Calculated properties

Li<sub>2</sub>KPS<sub>4</sub> (I-42m, tetragonal), (100) facet, 13.0 Å film by DFT (PBEsol) => E<sub>vac</sub> − E<sub>CBM</sub> 3.21 eV
cesium tin(IV) chloride (Fm-3m, cubic), (111) facet, 17.3 Å film by rSCAN => E<sub>vac</sub> − E<sub>CBM</sub> 3.95 eV
rock-salt CsCl (Fm-3m), (001) surface, 13.8 Å film by DFT (LDA) => E<sub>vac</sub> − E<sub>CBM</sub> 1.45 eV
baddeleyite-type hafnia, (001) facet, 5.3 Å film by DFT (PBE) => E<sub>vac</sub> − E<sub>CBM</sub> 2.75 eV; vs measured: HfO2 (phase not stated): electron affinity = 2.5 eV
ordered InSe<sub>0.5</sub>S<sub>0.5</sub>, nanosheet, under -1.2% of biaxial strain in its plane by DFT (PBEsol) (remark: doubtful) => E<sub>vac</sub> − E<sub>CBM</sub> 4.38 eV
BiI3-type ferric chloride, nanosheet, 1 layer by r²SCAN+rVV10 (remark: not the ground state) => E<sub>vac</sub> − E<sub>CBM</sub> 6.55 eV
YSc2N3 (Immm), (001) surface, 9.8 Å film by DFT (r2SCAN) => E<sub>vac</sub> − E<sub>CBM</sub> 3.22 eV
ZnBa<sub>3</sub>P<sub>2</sub>S (P4/mmm, tetragonal), (110) facet, 6.6 Å film by DFT (PBE) => E<sub>vac</sub> − E<sub>CBM</sub> 2.52 eV
Ge4SeS3, sheet by hybrid DFT (HSE06) => E<sub>vac</sub> − E<sub>CBM</sub> 3.05 eV
BiSbS<sub>3</sub>, nanosheet by DFT (LDA) => E<sub>vac</sub> − E<sub>CBM</sub> 5.60 eV
ordered In0.5Al0.25Ga0.25Se, isolated sheet by DFT (r2SCAN) => E<sub>vac</sub> − E<sub>CBM</sub> 3.74 eV
BiSb<sub>3</sub>Se<sub>2</sub>Te<sub>4</sub> (Cm, monoclinic), nanosheet, 2 layers by PBE+D3(BJ) (remark: doubtful) => E<sub>vac</sub> − E<sub>CBM</sub> 4.38 eV
indium phosphide, (110) facet, 18.7 Å film by DFT (PBEsol) => E<sub>vac</sub> − E<sub>CBM</sub> 4.25 eV; vs measured: electron affinity = 4.4 eV ((110) face, derived from the photoelectric threshold)
ZnHgCdSe<sub>3</sub> (P3m1, trigonal), (11-20) facet, 10.5 Å film by DFT (r2SCAN) => E<sub>vac</sub> − E<sub>CBM</sub> 4.42 eV
low cristobalite (silica), (001) facet, 8.9 Å film by WC => E<sub>vac</sub> − E<sub>CBM</sub> 3.91 eV; vs measured: SiO2 (phase not stated): electron affinity = 0.9 eV
beryllium telluride (F-43m, cubic), (110) facet, 6.0 Å film by LAK => E<sub>vac</sub> − E<sub>CBM</sub> 3.88 eV